Simulation summary

## Ba4FePaO8 (Cmmm)
HSE06 results
calculated bandgap: 3.4 eV

## RbAuTe (Pmma)
r2SCANh results
calculated bandgap: 1.7 eV

## α-Mn2SiO4
r2SCANh results
calculated bandgap: 3.4 eV

## Na2ZnSiS4 (I-4)
HSE06 results
calculated bandgap: 4.4 eV

## LiCuGa2Se4 (I-4)
HSE06 results
calculated bandgap: 2.1 eV

## Ca3LaP3 (P213)
HSE06 results
calculated bandgap: 1.9 eV

## Y2AlH2 (I4/mmm)
r²SCAN results
calculated bandgap: 0.0 eV

## Ag2Te2Se (R-3m)
HSE06 results
calculated bandgap: 0.0 eV

## FeC3O3S (P-1)
HSE06 results
calculated bandgap: 3.6 eV

## Sr16Co7GeTe8O48 (P-1)
r2SCAN+U results
calculated bandgap: 1.6 eV

## Zr3Co8In (P3m1)
r²SCAN results
calculated bandgap: 0.0 eV

## Sr4V4O11 (R-3m)
HSE06 results
calculated bandgap: 2.0 eV

## Sr2Sn3O8 (P63mc)
r2SCANh results
calculated bandgap: 3.5 eV

## AlSe (R-3m)
HSE06 results
calculated bandgap: 1.8 eV

## Ga8Ge3SbBr32 (C2/m)
HSE06 results
calculated bandgap: 1.7 eV

## Y4PtS2 (Cmcm)
HSE06 results
calculated bandgap: 0.0 eV

## ScSb7(PO4)8 (Cm)
G0W0 with spin-orbit coupling results
calculated bandgap: 6.2 eV

## AuIn31Sn16S16 (P1)
HSE06 results
calculated bandgap: 0.4 eV

## Ag4Hg3Sn2Se9 (P1)
r2SCAN+rVV10 results
calculated bandgap: 0.5 eV

## Mg2Mn2Nb2O9 (P-3c1)
HSE06 results
calculated bandgap: 3.9 eV

## PbSn2Te3 (P-3m1)
r2SCAN+rVV10 results
calculated bandgap: 0.3 eV

## SrCo6O11 (P63/mmc)
r²SCAN results
calculated bandgap: 0.0 eV

## Gd(CN2)Cl (P21/m)
r²SCAN results
calculated bandgap: 3.2 eV

## CdBe2Se3 (Fdd2)
HSE06 results
calculated bandgap: 3.3 eV

## V2O3(OH)2 (C2/m)
HSE06 results
calculated bandgap: 2.2 eV
lab value: V2O3(OH)2 (C2/m): optical gap = 1.2 eV (nanostructure, absorption onset from reflectance)

## Cu2InGaTe4 (I-4)
HSE06 results
calculated bandgap: 1.2 eV
lab value: Cu2InGaTe4 (alloy, I-42d): band gap = 1.27 eV (film, optical absorption)

## CsPrS2 (R-3m)
r²SCAN results
remark: 4f levels left out
calculated bandgap: 2.5 eV

## PdAuIn2 (P-3m1)
r2SCAN+rVV10 results
calculated bandgap: 0.0 eV

## Ag3TaS4 (P-43m)
DD-RSH-CAM with spin-orbit coupling results
calculated bandgap: 3.7 eV

## RbAgHfTe3 (P21/m)
HSE06 results
calculated bandgap: 0.7 eV

## MnGe15Te8Se8 (P1)
HSE06 results
calculated bandgap: 0.9 eV

## PtTe2 (P-3m1)
rev-vdW-DF2 results
calculated bandgap: 0.0 eV
lab value: PtTe2 (layered 1T, P-3m1): band gap = 0.5 eV (monolayer, scanning tunneling spectroscopy)